PBEsol on HSE06 bands+SOC run on rhombohedral ordered Ga0.5Al0.5N (#160), under uniaxial strain of +0.5% in the [11-20] direction finished: electron mobility at 300 K (across the stress, on average) = 1421 cm²/(V s), hole mobility at 300 K (mean over directions) = 73.86 cm²/(V s), hole mobility at 300 K (along the stress) = 65.60 cm²/(V s), hole mobility at 300 K (across the stress, on average) = 77.99 cm²/(V s); vs measured: Ga0.5Al0.5N (alloy, P63mc): electron mobility = 33.6 cm²/(V s) (film, doped, 1.4e+18 carriers per cm³, 295 K, Hall mobility, van der Pauw Hall effect); Ga0.5Al0.5N (alloy, wurtzite, P63mc): hole mobility = 2.7 cm²/(V s) (film, 2.2e+17 carriers per cm³, p-type, Mg-doped, on AlN/sapphire template)
PBEsol on HSE06 bands+SOC run on orthorhombic TiSi3C4 (#38), under uniaxial strain of +1.5% in the [010] direction (remark: doubtful) finished: electron mobility at 300 K (across the stress, on average) = 706.7 cm²/(V s)